r2SCAN gives HfWO5 (space group I4mm) a cell parameter a of 5.288 Å, a c-axis length of 9.597 Å, a D_calc of 5.473 g/cc, a mean nearest-neighbour (NN) spacing of 1.867 Å and a maximum distance from O to its first-shell neighbors of 2.007 Å.
PBE+D3(BJ) predicts that MgSnO2 (space group P4mm) (at 2 GPa) has a cell parameter a of 3.844 Å, a c-axis length of 4.282 Å, a D_calc of 4.592 g/cc, a mean nearest-neighbour (NN) spacing of 2.049 Å, a shortest O–neighbor distance in the first coordination shell of 1.996 Å and a maximum distance from O to its first-shell neighbors of 2.208 Å.
PBEsol gives Ga2InO6Sc (space group R3) (+0.8% biaxial strain in the (0001) plane) a cell parameter a of 5.262 Å, a c-axis length of 13.69 Å, a D_calc of 5.999 g/cc, a mean nearest-neighbour (NN) spacing of 1.977 Å, a shortest Sc–neighbor distance in the first coordination shell of 2.075 Å and a maximum distance from Sc to its first-shell neighbors of 2.176 Å.
In experiments on Au5Sn (R32), a = 5.092, c = 14.333 Å (diffraction) and the density is 17.08 g/cm³ (ζ', hcp). PBE predicts that zeta′-Au5Sn has a cell parameter a of 5.177 Å, a c-axis length of 14.66 Å, a D_calc of 16.16 g/cc, a mean nearest-neighbour (NN) spacing of 2.947 Å, a shortest Sn–neighbor distance in the first coordination shell of 2.989 Å and a maximum distance from Sn to its first-shell neighbors of 3.001 Å.
PBE predicts that Al3Co4Fe (space group P4/mmm) has a cell parameter a of 5.688 Å, a c-axis length of 2.885 Å, a D_calc of 6.626 g/cc, a mean nearest-neighbour (NN) spacing of 2.464 Å, a shortest Co–neighbor distance in the first coordination shell of 2.452 Å and a maximum distance from Co to its first-shell neighbors of 2.885 Å.
PBEsol predicts that Mo2VN3 (space group P-3m1) (at 1.5 GPa) has a cell parameter a of 2.811 Å, a c-axis length of 8.178 Å, a D_calc of 8.450 g/cc and a mean nearest-neighbour (NN) spacing of 2.100 Å.
As measured, unstrained TiTe2 (CdI2 type, P-3m1) has a = 3.757 Å. As measured, unstrained TiTe2 (P-3m1) has a density of 6.24 g/cm³. PBE+D3(BJ) predicts that 1T-titanium ditelluride (+2.4% uniaxial strain along [1-100]) has a cell parameter a of 3.758 Å, a c-axis length of 6.332 Å, a D_calc of 6.597 g/cc, a mean nearest-neighbour (NN) spacing of 2.748 Å, a shortest Ti–neighbor distance in the first coordination shell of 2.748 Å and a maximum distance from Ti to its first-shell neighbors of 2.766 Å.
PBE+D3(BJ) gives ordered W0.5Mo0.5S2 (space group P-6m2) (at 0.5 GPa) a cell parameter a of 3.146 Å, a c-axis length of 12.02 Å, a D_calc of 6.574 g/cc, a mean nearest-neighbour (NN) spacing of 2.401 Å, a shortest Mo–neighbor distance in the first coordination shell of 2.397 Å and a maximum distance from Mo to its first-shell neighbors of 2.397 Å.
PBE gives ordered Ta0.25Nb0.75N (space group Pmm2) a cell parameter a of 2.911 Å, a lattice constant b of 2.912 Å, a c-axis length of 10.32 Å, a D_calc of 9.783 g/cc and a mean nearest-neighbour (NN) spacing of 2.225 Å.
When unstrained ZnO (hexagonal (6mm), P63mc) is measured, the density is 5.68 g/cm³ (single crystal). When unstrained ZnO (wurtzite, P63mc) is measured, a = 3.25, c = 5.21 Å (300 K). LDA gives wurtzite zinc oxide (+2% uniaxial strain along [1-100]) a cell parameter a of 3.228 Å, a c-axis length of 5.123 Å, a D_calc of 5.936 g/cc, a mean nearest-neighbour (NN) spacing of 1.947 Å, a shortest O–neighbor distance in the first coordination shell of 1.947 Å and a maximum distance from O to its first-shell neighbors of 1.954 Å.
PBEsol predicts that Mo7CrN8 (space group P3m1) has a cell parameter a of 5.653 Å, a c-axis length of 5.568 Å, a D_calc of 9.006 g/cc, a mean nearest-neighbour (NN) spacing of 2.100 Å, a shortest Cr–neighbor distance in the first coordination shell of 2.037 Å and a maximum distance from Cr to its first-shell neighbors of 2.176 Å.
In the lab, Ag3Sb (Pmm2) shows a = 2.979, b = 4.813, c = 5.215 Å (diffraction, on the paper's own axes). In the lab, unstrained Ag3Sb (dyscrasite, Pmm2) shows a density of 9.74 g/cm³. r2SCAN predicts that Ag3Sb (space group Pmm2) (+0.5% biaxial strain in the (001) plane) has a cell parameter a of 3.252 Å, a lattice constant b of 4.730 Å, a c-axis length of 5.143 Å, a D_calc of 9.348 g/cc, a mean nearest-neighbour (NN) spacing of 2.922 Å and a shortest Sb–neighbor distance in the first coordination shell of 2.957 Å.
PBEsol gives ordered Sn0.125Si0.875C (space group Cm) a cell parameter a of 13.69 Å, a lattice constant b of 3.137 Å, a c-axis length of 10.43 Å, a D_calc of 3.898 g/cc, a mean nearest-neighbour (NN) spacing of 1.893 Å and an angle β between the conventional lattice vectors a and c of 128.5 deg.
PBEsol predicts that MoO5Sn (space group Amm2) (at 15 GPa) has a cell parameter a of 3.725 Å, a lattice constant b of 3.701 Å, a c-axis length of 13.09 Å, a D_calc of 5.421 g/cc, a mean nearest-neighbour (NN) spacing of 1.857 Å and a shortest Sn–neighbor distance in the first coordination shell of 1.903 Å.
PBE predicts that C2Sc3Tl2V3 (space group P-4m2) has a cell parameter a of 4.345 Å, a c-axis length of 8.572 Å, a D_calc of 7.393 g/cc and a mean nearest-neighbour (NN) spacing of 2.308 Å.
PBEsol gives Hf3ScSi8Ti4 (space group Pm) a cell parameter a of 6.717 Å, a lattice constant b of 3.669 Å, a c-axis length of 10.19 Å, a D_calc of 6.589 g/cc, a mean nearest-neighbour (NN) spacing of 2.512 Å and an angle β between the conventional lattice vectors a and c of 90.14 deg.
PBEsol gives ordered Ta0.5Nb0.5N (space group Pmm2) (+1% biaxial strain in the (001) plane) a cell parameter a of 2.893 Å, a lattice constant b of 2.960 Å, a c-axis length of 5.046 Å, a D_calc of 11.60 g/cc, a mean nearest-neighbour (NN) spacing of 2.219 Å and a shortest Ta–neighbor distance in the first coordination shell of 2.205 Å.
PBE gives ordered Hf0.5Zr0.5SiO4 (space group I-4m2) (+1% biaxial strain in the (110) plane) a cell parameter a of 6.644 Å, a c-axis length of 6.078 Å, a D_calc of 5.620 g/cc, a mean nearest-neighbour (NN) spacing of 1.727 Å, a shortest Hf–neighbor distance in the first coordination shell of 2.134 Å and a maximum distance from Hf to its first-shell neighbors of 2.287 Å.
PBE+D3(BJ) gives Al4Te2SeS (space group P3m1) (-2% uniaxial strain along [1-100]) a cell parameter a of 3.802 Å, a c-axis length of 16.53 Å, a D_calc of 3.757 g/cc, a mean nearest-neighbour (NN) spacing of 2.504 Å, a shortest Se–neighbor distance in the first coordination shell of 2.469 Å and a maximum distance from Se to its first-shell neighbors of 2.484 Å.
r2SCAN gives SnGe (space group Imm2) (+1.2% uniaxial strain along [010]) a cell parameter a of 4.320 Å, a lattice constant b of 4.386 Å, a c-axis length of 18.38 Å, a D_calc of 5.474 g/cc, a mean nearest-neighbour (NN) spacing of 2.621 Å and a shortest Sn–neighbor distance in the first coordination shell of 2.654 Å.
PBEsol gives Lu2O6ScY (space group R32) (at 4.5 GPa) a cell parameter a of 5.649 Å, a c-axis length of 13.91 Å, a D_calc of 7.512 g/cc, a mean nearest-neighbour (NN) spacing of 2.065 Å and an average of the 6 shortest interatomic distances from the Lu site of 2.146 Å.
Measurements on BiOCl (P4/nmm) find a = 3.885, c = 7.349 Å (293 K, diffraction) and a density of 7.752 g/cm³ (bismoclite, from X-ray cell). PBE+D3(BJ) gives tetragonal BiOCl (space group P4/nmm) a cell parameter a of 3.907 Å, a c-axis length of 7.328 Å, a D_calc of 7.731 g/cc, a mean nearest-neighbour (NN) spacing of 2.576 Å, a shortest O–neighbor distance in the first coordination shell of 2.331 Å and a maximum distance from O to its first-shell neighbors of 2.331 Å.
Measurements on ThB12 (UB12 type, Fm-3m) find a = 7.612 Å (powder, prepared at 65 kbar, X-ray diffraction). r2SCAN predicts that ThB12 (thorium dodecaboride) (space group Fm-3m) (+1.2% biaxial strain in the (111) plane) has a cell parameter a of 7.652 Å, a D_calc of 5.363 g/cc, a mean nearest-neighbour (NN) spacing of 1.844 Å, a shortest B–neighbor distance in the first coordination shell of 1.750 Å, a maximum distance from B to its first-shell neighbors of 1.832 Å and an ε_zz (z normal to the (111) plane) of -0.277 %.
r2SCAN gives Co2NiRuSi8 (space group C2/m) (+1% biaxial strain in the (100) plane) a cell parameter a of 12.65 Å, a lattice constant b of 3.825 Å, a c-axis length of 6.705 Å, a D_calc of 5.223 g/cc, a mean nearest-neighbour (NN) spacing of 2.312 Å and a shortest Co–neighbor distance in the first coordination shell of 2.278 Å.